Calculated properties

1. Ge2Sn2S5Se3 in P3m1, at 2 GPa: HSE06+D3 calculated band gap Eg 0.71 eV
2. Pb₂CdSnTe₄ in R3m: AM05 (remark: doubtful: the gap is so narrow that the bands may be crossed or inverted) calculated band gap Eg 0.12 eV
3. Cd₆HgTe₇ in R3m: hybrid DFT (HSE06) calculated band gap Eg 1.05 eV
4. InAl₆P₇ in R3m: TPSSh calculated band gap Eg 1.61 eV
5. Ti₂NbCu₁₂ in I4/m: hybrid DFT (HSE06) calculated band gap Eg 0.00 eV
6. AlB2 in P6/mmm: optB86b-vdW calculated band gap Eg 0.00 eV
7. CdNb₂O₆ in C2/m, -1.2% isotropic strain within the (001) plane: hybrid DFT (HSE06) calculated band gap Eg 4.84 eV
8. MnGe in P213, +2% biaxial strain in the (111) plane: hybrid DFT (HSE06) calculated band gap Eg 0.00 eV [expt.: unstrained MnGe (P213): band gap = 0 eV (a metal, no gap)]
9. NaZn₂AlSe₄ in Ama2: r2SCANh calculated band gap Eg 1.93 eV
10. Co₂PtPd in P4/mmm: PBEsol+DMFT calculated band gap Eg 0.00 eV
11. Ba₃FeSn₂O₉ in P3̄m1, +1.6% axial strain along [112̄0] at fixed cross-section: hybrid DFT (HSE06) calculated band gap Eg 0.00 eV
12. HgI in I4/mmm, at 2 GPa: DD-RSH-CAM calculated band gap Eg 1.84 eV [expt.: HgI (I4/mmm): band gap = 2.37 eV (at 300 K, by optical absorption, on a single crystal)]
13. LaPtGe₂ in Cmcm: DFT (r2SCAN) calculated band gap Eg 0.00 eV
14. BaNiIrSi₂ in I4̄m2, cell parameters taken from BaPtIrSi₂: hybrid DFT (HSE06) calculated band gap Eg 0.00 eV
15. MgZnO₂ in Pm: r2SCAN+rVV10 calculated band gap Eg 2.44 eV [expt.: Mg0.5Zn0.5O (alloy): band gap = 4.5 eV (film, metastable solid solution)]
16. CdHg₃MgSe₅ in R3m, pressurized to 1.5 GPa: hybrid DFT (HSE06) calculated band gap Eg 0.52 eV
17. InSc₄N₅ in I4/m, +1.5% biaxial strain parallel to (001), zero out-of-plane strain: DFT (PBEsol) calculated band gap Eg 0.92 eV
18. Cs2CdPH in P21/m: hybrid DFT (HSE06) calculated band gap Eg 2.27 eV
19. Pt₃Ag₅ in Cmmm, applied [100]–[010] shear of +4.5%: hybrid DFT (HSE06) calculated band gap Eg 0.00 eV
20. vacancy-ordered double perovskite Cs2PtBr6 in Fm-3m: PBEsol+SOC calculated band gap Eg 1.19 eV [expt.: optical gap = 1.88 eV (powder)]
21. Mg2ZrCu in I4/mmm: r2SCAN-L calculated band gap Eg 0.00 eV
22. Sc₃Zn₂In in P4/mmm: DFT-LDA calculated band gap Eg 0.00 eV
23. AgInS₂ in R3̄m: rMS-RPBEl calculated band gap Eg 0.24 eV [expt.: AgInS2 (chalcopyrite, I-42d): band gap = 1.9 eV (298 K, low-temperature form)]
24. C₁₀H₁₀O₄S₂ in P1̄, pressurized to 6 GPa: DD-r2SCANH calculated band gap Eg 4.57 eV
25. CoIr₂Pd₃ in R32, cell parameters taken from CoNi₂Pd₃: DFT (r2SCAN) calculated band gap Eg 0.00 eV
26. Sc₂Te₃ in Fddd, pressurized to 1.5 GPa: hybrid DFT (HSE06) calculated band gap Eg 0.50 eV
27. HfZrTiSe₆ in Cm, cell parameters taken from HfZrTiS₆: rev-vdW-DF2 calculated band gap Eg 0.00 eV
28. CoIr3 in Pm-3m, +2.4% biaxial strain in the (001) plane, other dimensions held: vdW-DF-C09 calculated band gap Eg 0.00 eV
29. Fe₅RhPt₂ in P3m1: DFT (PBEsol) calculated band gap Eg 0.00 eV
30. WMoS₃Se, nanosheet, uniaxial strain εyy = -1%, y in-plane and ⊥ shortest lattice vector: DFT (r2SCAN) calculated band gap Eg 1.75 eV
31. Pd₇Co in I4/mmm: DFT-LDA (remark: not the ground state) calculated band gap Eg 0.00 eV
32. EuI₃O₉ in P2₁/c: hybrid DFT (HSE06) calculated band gap Eg 2.98 eV